Calculated properties

| Compound | Symmetry | System | Functional | Remark | Top optical phonon [cm⁻¹] | experimental value |
|---|---|---|---|---|---|---|
| hexagonal CaKP | P-62m, no. 189 | - | PBEsol | without LO-TO splitting | 282 | - |
| hexagonal B4Mo | P6_3/mmc, no. 194 | - | r2SCAN | without LO-TO splitting | 938 | - |
| Ti3S2Te4 | P3m1 | at 6 GPa | r2SCAN+rVV10 | without LO-TO splitting | 358 | - |
| NiWO4 | P2/c | -3% biaxial strain in the (100) plane | r2SCAN | not the ground state; without LO-TO splitting | 885 | unstrained NiWO4 (wolframite, monoclinic, P2/c): highest zone-centre phonon 891 cm⁻¹ (powder, Raman) |
| monoclinic NOP | Cc, no. 9 | +1.5% isotropic strain within the (001) plane | r2SCAN | without LO-TO splitting | 1326 | - |
| trigonal Cd2Hg2SeTe3 | P3m1, no. 156 | - | r2SCAN | without LO-TO splitting | 178 | - |
| SiSSe | C2/m | - | HSE06+D3 | without LO-TO splitting | 590 | - |
| tetragonal SbTeY2 | P4/mmm, no. 123 | - | r2SCAN | without LO-TO splitting | 174 | - |
| Rh2NiSb | I4/mmm | - | HISS | without LO-TO splitting | 230 | - |
| trigonal AsGa3InP3 | P3m1, no. 156 | - | r2SCAN | without LO-TO splitting | 379 | - |
| monoclinic BiGaS2 | P2/c, no. 13 | - | PET-OMat-S (machine-learned potential) | without LO-TO splitting | 337 | - |
| rhombohedral AsGa4PSb2 | R3m, no. 160 | P = 4.5 GPa | SevenNet-l3i5 (machine-learned potential) | without LO-TO splitting | 363 | - |
| In4PNSb2 | R3m | - | r2SCAN | without LO-TO splitting | 512 | - |
| rhombohedral Te | R-3, no. 148 | - | PET-OMAD-S (machine-learned potential) | without LO-TO splitting | 125 | Te (crystalline tellurium, P3121): highest zone-centre phonon 142 cm⁻¹ (Raman scattering) |
| monoclinic Al4As4GaInP2 | Cm, no. 8 | - | PET-OMat-S (machine-learned potential) | without LO-TO splitting | 419 | - |
| monoclinic CdI6Sn2 | C2/m, no. 12 | [100] axis strained uniaxially by -0.5% | rVV10 | without LO-TO splitting | 131 | - |